DFT results

Compound & Symmetry & lab value & Theory & V/N [A^3/atom] \\
\hline
Cs4Te2Se3S & Pm & - & r²SCAN+rVV10 & 37 \\
Si11As4 & F-43m, cubic & - & DFT (r2SCAN) & 21 \\
příbramite (CuSbSe2) & Pnma & - & r²SCAN+rVV10 & 23 \\
PdUS2 & P21/c & - & DFT (r2SCAN) & 20 \\
TlBi2 & P-3m1, trigonal & - & optB86b-vdW & 34 \\
Zr2Se5S & Pm, monoclinic & - & r²SCAN+rVV10 & 23 \\
NiBe2 & Fd-3m, cubic & - & DFT (r2SCAN) & 8 \\
GeSi7 & P-43m, cubic & - & DFT (r2SCAN) & 20 \\
Mg(OH)Br & P3m1, trigonal & - & HSE06+D3 & 14 \\
FeNbO4 & P-421m & FeNbO4 (P2/c): volume = 10.82 Å³/atom (diffraction) & r²SCANh & 11 \\
W3ReC4 & P-6m2, hexagonal & - & DFT (r2SCAN) & 10 \\
WMo3O6 & R3, rhombohedral & - & r²SCAN+U & 12 \\
Nb4C3O2 & P-3m1, trigonal & - & DFT (r2SCAN) & 12 \\
Ba2Pd2Au & Cmce, orthorhombic & - & DFT (r2SCAN) & 26 \\
Cd(IO3)2 & P21/c & Cd(IO3)2 (P212121): volume = 15.86 Å³/atom (diffraction) & r²SCAN+rVV10 & 14 \\
MoReGe3As & Cm, monoclinic & - & DFT (r2SCAN) & 16 \\